Simulation summary

- intermetallic RbLi₃Pt₆ (P6̄2m): PBE magnetic moment per atom 0.00 Bohr magnetons per atom
- sodium silver scandium oxide (NaAgSc₂O₄) (P6₃/mmc): r2SCAN magnetic moment per atom 0.00 Bohr magnetons per atom
- marcasite-type RuSb₂: r²SCAN+rVV10 magnetic moment per atom 0.00 Bohr magnetons per atom
- lead tin sulfide (PbSnS₂) (Pmc2₁): r²SCAN+rVV10 magnetic moment per atom 0.00 Bohr magnetons per atom
- barium calcium telluride (BaCa₄Te₅) (P6₃/mmc): r²SCAN+rVV10 magnetic moment per atom 0.00 Bohr magnetons per atom
- CsRb3Zn2O4 (Cm): PBE magnetic moment per atom 0.00 Bohr magnetons per atom
- LaPd3B (Pm-3m): r²SCAN+rVV10 magnetic moment per atom 0.00 Bohr magnetons per atom
- barium calcium titanium oxide (BaCaTi₂O₆) (R3m): r2SCAN magnetic moment per atom 0.00 Bohr magnetons per atom
- Pb₃Br₂F₄ (I4/mmm): r²SCAN+rVV10 magnetic moment per atom 0.00 Bohr magnetons per atom
- intermetallic GdCu₄Al₈ (I4/mmm): r2SCAN magnetic moment per atom 0.00 Bohr magnetons per atom
- uranium cobalt arsenide (UCoAs₂) (P4/nmm): r2SCAN (remark: the magnetic order is undecided) magnetic moment per atom 0.14 Bohr magnetons per atom [experiment: net moment = 0.45 μB/atom (roughly)]
- Sm₂MgSiO₆ (R3̄): r2SCAN (remark: 4f moments left out) magnetic moment per atom 0.00 Bohr magnetons per atom
- intermetallic OsAl₃ (P6₃/mmc): PBE magnetic moment per atom 0.00 Bohr magnetons per atom
- KMgBO₃ (P2₁3): r2SCAN magnetic moment per atom 0.00 Bohr magnetons per atom
- LuSbO₄ (P2/c): r2SCAN magnetic moment per atom 0.00 Bohr magnetons per atom
- gadolinium platinum copper boride (Gd₂Pt₆Cu₂B) (Amm2): r2SCAN (remark: the magnetic order is undecided) magnetic moment per atom 1.29 Bohr magnetons per atom
- InGaSeS₂ (Cmc2₁): HSE06+D3 magnetic moment per atom 0.00 Bohr magnetons per atom
- Th₂N₂Te (P3̄m1): r2SCAN magnetic moment per atom 0.00 Bohr magnetons per atom
- Li4(SO4)S (C2): r2SCAN magnetic moment per atom 0.00 Bohr magnetons per atom
- intermetallic CsCu₄Au₄ (P4/mmm): PBE magnetic moment per atom 0.00 Bohr magnetons per atom
- ThOS (P4/nmm): r²SCAN+rVV10 magnetic moment per atom 0.00 Bohr magnetons per atom
- Ba2CuO2Cl (R-3m): r2SCAN magnetic moment per atom 0.00 Bohr magnetons per atom
- TlAs2O6 (P-31m): r2SCAN magnetic moment per atom 0.00 Bohr magnetons per atom
- silver platinum oxide (Ag₂PtO₂) (P3̄m1): r2SCAN (remark: the magnetic order is undecided) magnetic moment per atom 0.00 Bohr magnetons per atom